Ga<sub>2</sub>MgAs<sub>2</sub> [R-3m, #166] by DFT-PBE -> theoretical band gap 0.00 eV
Y2GaSn2As [Amm2], -0.8% uniaxial strain along [100] by MACE-MPA-0 (machine-learned potential) -> energy relative to the unstrained cell 0.396 meV/atom, uniaxial stress, positive in tension -0.668 GPa
CoPd [P-6m2], +0.75% uniaxial strain along [0001] by DFT-PBE -> density of states within about 0.2 eV of the Fermi level 1.065 states/eV per atom, mean Fermi velocity 3.269 10⁵ m/s, spin polarisation near the Fermi level -74.45 %, largest spin moment on one atom 2.049 μB, energy relative to the unstrained cell 0.689 meV/atom, uniaxial stress, positive in tension 2.093 GPa [experimental value: unstrained Co0.5Pd0.5 (alloy, Fm-3m): ordered moment 1.97 μB (for Co, magnetic diffuse neutron scattering)]
Al<sub>3</sub>PAs<sub>2</sub> [P3m1, #156] by DFT-PBEsol -> bulk modulus 77 GPa
delta-MoN [P6<sub>3</sub>mc, #186], +3.6% uniaxial strain along [0001] by PBE+D2 -> density of states within about 0.4 eV of the Fermi level 0.451 states/eV per atom
InScN<sub>2</sub> [C2/m, #12] by SevenNet-l3i5 (machine-learned potential) (remark: without LO-TO splitting) -> highest zone-center phonon 559 cm-1
Nb<sub>4</sub>CN<sub>3</sub> [P3m1, #156], P3m1 order with 25% unlike pairs by PET-OMat-S (machine-learned potential) -> shear modulus (Hill average) 116.7 GPa, Young's modulus (Hill average) 307.8 GPa, highest zone-centre vibration of the computed cell 682.6 cm⁻¹, energy relative to the P-6m2 order -34.74 meV/atom, Poisson's ratio (Hill average) 0.318, longitudinal speed of sound in a polycrystal 7.500 km/s
TiNbSi2 [Cmmm] by DFT-PBE -> density of states within about 0.2 eV of the Fermi level 0.527 states/eV per atom